Computed values

PBEsol run on Sc6Au5Ga [Cmmm, orthorhombic] finished: volume = 18.9 Å³ per atom
PBEsol run on TaRh3 [P63/mmc] finished: volume = 14.2 Å³ per atom; vs measured: TaRh3 (Pm-3m): volume = 14.38 Å³/atom (diffraction)
SevenNet-l3i5 (machine-learned potential) run on FeNiGe [P-62m] finished: volume = 12.4 Å³ per atom
PBEsol run on SrSbS2I [P21/m, monoclinic] finished: volume = 32.5 Å³ per atom